D022 NbAl3 (I4/mmm) was studied in rev-vdW-DF2, where its density of states within about 0.2 eV of the Fermi level equals 0.132 states/eV per atom.

Within PBEsol on HSE06 bands with spin–orbit coupling, zincblende GaAs (F-43m) (biaxial ε∥ = +1.2%, (001) plane) is found to have an electron mobility at 300 K (mean over directions) of 9813 cm²/(V s), an electron mobility at 300 K (in the strained plane, on average) of 9632 cm²/(V s), an electron mobility at 300 K (normal to the strained plane) of 10180 cm²/(V s), a hole mobility at 300 K (mean over directions) of 674.4 cm²/(V s), a hole mobility at 300 K (in the strained plane, on average) of 516.1 cm²/(V s) and a hole mobility at 300 K (normal to the strained plane) of 990.9 cm²/(V s). Measurements on unstrained GaAs (ZnS type, F-43m) find an electron mobility of 8500 cm²/(V s) and a hole mobility of 420 cm²/(V s).

Within RPBE, rocksalt KI (pressure: 1 GPa) is found to have a volume of 46.2 Å³ per atom. In experiments on KI (Fm-3m) at ambient pressure, the volume is 43.78 Å³/atom (diffraction).

Cu2ScSi2 (I4/mmm) was studied in LDA, where its density of states within about 0.2 eV of the Fermi level equals 0.227 states/eV per atom.

Within PBE, B1 LiF (biaxial ε∥ = -0.5%, (111) plane) (remark: doubtful) is found to have a hole mass (harmonic mean over directions) of 2.453 m_e.

Within PBEsol, fluorite-type CoSi2 (Fm-3m) (pressure: 8 GPa) is found to have a density of states within about 0.2 eV of the Fermi level of 0.324 states/eV per atom, a mean Fermi velocity of 7.736 10⁵ m/s, a Drude plasma energy (mean over directions) of 6.612 eV and a resistivity times mean free path, ρλ (mean over directions) of 9.021 10⁻¹⁶ Ω m². As measured, CoSi2 (Fm-3m) at ambient pressure has a plasma energy of 5.8 eV (optical).

Within PBEsol, Li2CaGeO4 (I-42m) (+4.5% biaxial strain in the (001) plane) is found to have a calculated band gap of 3.90 eV.

Within PBE, W2RuCu (I4/mmm) (on the lattice of Ta2RuCu) is found to have a density of states within about 0.2 eV of the Fermi level of 1.036 states/eV per atom and a mean Fermi velocity of 3.215 10⁵ m/s.

Within PBE, Al2PtRh (P4/mmm) is found to have a formation energy of -0.99 eV per atom.

Within RPBE, VKF3 (Pm-3m) (fixed KMgF3 cell) is found to have a magnetic moment of 0.60 μB per atom.

Sc2Ni3S2 (R-3m) was studied in r2SCAN, where its density of states within about 0.2 eV of the Fermi level equals 0.420 states/eV per atom.

HfTaC2 (P-3m1) was studied in LDA (remark: doubtful: it includes the strain energy of another functional's geometry), where its formation energy equals -0.43 eV per atom.

zinc-blende BeSe (F-43m) (at 3 GPa) was studied in PBEsol, where its lattice constant a equals 5.081 Å, its density equals 4.456 g/cm³, its mean distance to the nearest neighbour equals 2.200 Å, its shortest distance from Be to its first shell of neighbours equals 2.200 Å, its longest distance from Be to its first shell of neighbours equals 2.200 Å and its change in volume equals -3.451 %. Measurements on BeSe (sphalerite, F-43m) at ambient pressure find a = 5.139 Å (298 K) and a density of 4.315 g/cm³.

α-LiFeO2-type InLiO2 (biaxial ε∥ = +1%, (001) plane) was studied in PBE+D3, where its volume equals 11.2 Å³ per atom.

Within PET-OMAD-S (machine-learned potential), LaNi2B2C (I4/mmm) is found to have a shear modulus (Hill average) of 52.11 GPa, a Young's modulus (Hill average) of 141.2 GPa, an elastic constant C11 of 256.0 GPa, an elastic constant C12 of 124.6 GPa, an elastic constant C13 of 110.4 GPa and an elastic constant C33 of 251.8 GPa.

Within PBEsol, wurtzite CdSe (P6_3mc) is found to have a bulk modulus of 52 GPa. As measured, CdSe (P63mc) has a bulk modulus of 53 GPa (wurtzite).

A15 V3Sb was studied in PBEsol, where its lattice constant a equals 4.874 Å, its density equals 7.878 g/cm³ and its mean distance to the nearest neighbour equals 2.509 Å. When it is measured, a = 4.939 Å (A15).

Within GW (G0W0 from LDA), tetragonal MgF2 (uniaxially strained by +2% along [001]) is found to have a calculated smallest direct gap of 11.57 eV. In the lab, unstrained MgF2 (P42/mnm) shows a band gap of 12.2 eV.

zircon-type VLuO4 was studied in PET-OMAD-S (machine-learned potential), where its bulk modulus equals 111 GPa. Experimentally, it has a bulk modulus of 147 GPa (powder, high-pressure X-ray diffraction in methanol-ethanol).

bcc Rb was studied in PBEsol+SOC, where its calculated band gap equals 0.00 eV. As measured, Rb (Im-3m) has a band gap of 0 eV (a metal, no gap).

Be2C (Fm-3m) (-0.8% biaxial strain in the (001) plane) was studied in PBEsol on HSE06 bands with spin–orbit coupling (remark: doubtful), where its hole mobility at 300 K (normal to the strained plane) equals 1179 cm²/(V s).

Within PBEsol, FeSeS (Pmn2_1) is found to have a bulk modulus of 154 GPa.

Bi2Ni2ScY (P-4m2) was studied in PBEsol, where its density equals 8.953 g/cm³, its mean distance to the nearest neighbour equals 2.710 Å, its mean distance from Y to its 4 nearest neighbours equals 2.758 Å and its mean distance from Sc to its 4 nearest neighbours equals 2.686 Å.

YGa2 (P6/mmm) (+1.2% biaxial strain in the (0001) plane) was studied in PET-OMAD-S (machine-learned potential) (remark: without LO-TO splitting), where its highest zone-center phonon equals 261 cm⁻¹.

B2NP (P3m1) was studied in PET-OMat-S (machine-learned potential), where its elastic constant C44 equals 163.1 GPa, its Poisson's ratio (Hill average) equals 0.167, its Vickers hardness (empirical estimate) equals 27.11 GPa, its longitudinal speed of sound in a polycrystal equals 11.96 km/s, its transverse speed of sound in a polycrystal equals 7.560 km/s and its elastic Debye temperature equals 1199 K.

Within PBEsol, HfNbAl6 (Cmmm) is found to have a volume of 16.3 Å³ per atom.

Within WC, pyrite-type OsS2 (Pa-3) (remark: doubtful) is found to have a density of states within about 0.4 eV of the Fermi level of 0.067 states/eV per atom.

c-BAs (biaxial ε∥ = +1.2%, (111) plane) was studied in PBE+D2, where its volume equals 13.9 Å³ per atom. Measurements on unstrained BAs (F-43m) find a volume of 13.63 Å³/atom (diffraction).

MgGeO2 (R-3m) was studied in PET-OMAD-S (machine-learned potential), where its lowest optical phonon at the zone centre (negative if imaginary) equals -88.12 cm⁻¹.

Within HSE06@PBE, CaLi2SiO4 (I-42m) is found to have a calculated smallest direct gap of 7.697 eV.

Within PET-OMat-S (machine-learned potential), PdS (P6_3/mmc) (remark: without LO-TO splitting) is found to have a highest zone-center phonon of 207 cm⁻¹. In experiments on PdS (tetragonal PdS, P42/m), the highest zone-centre phonon is 400.1 cm⁻¹ (ceramic, 10 K, Raman scattering).

Within PET-OMAD-S (machine-learned potential), zincblende AlAs (uniaxially strained by -0.8% along [001]) is found to have a mean lattice thermal conductivity at 300 K of 63.92 W/(m K), a lattice thermal conductivity across the c axis at 300 K of 64.08 W/(m K), a lattice thermal conductivity along the c axis at 300 K of 63.61 W/(m K) and a mean lattice thermal conductivity at 300 K with a single isotope of each element of 63.92 W/(m K). Experiment gives unstrained AlAs (F-43m) a thermal conductivity of 91 W/(m K) (300 K, handbook value), a thermal conductivity of 0.8 W/(cm K) (300 K) and a thermal conductivity of 84 W/(m K) (bulk, approximate value).